Formula	Space group	Case	experiment	Functional	Volume [Å³ per atom]
RbO3F	R3m, no. 160	-	-	PBE+D3(BJ)	20.2
fcc Ir	Fm-3m	-1.5% biaxial strain in the (001) plane	unstrained Ir (Fm-3m): volume = 14.15 Å³/atom (diffraction)	MEAM (force field)	13.9
GeSi3	P3m1	-	-	PET-OMAD-S (machine-learned potential)	20.6
marcasite-type FeP2	Pnnm, no. 58	-	-	PET-OMAD-S (machine-learned potential)	12.3
YCu	R-3m	-	-	DFT (PBEsol)	20.1
TaMoW2	P4/mmm, no. 123	-	-	vdW-DF-cx	16.1
body-centered cubic Ba	-	-	volume = 63.44 Å³/atom (300 K, diffraction)	DFT (PBEsol)	58.2
full-Heusler LiRhGa2	-	-	volume = 13.55 Å³/atom (diffraction)	DFT (PBEsol)	13.4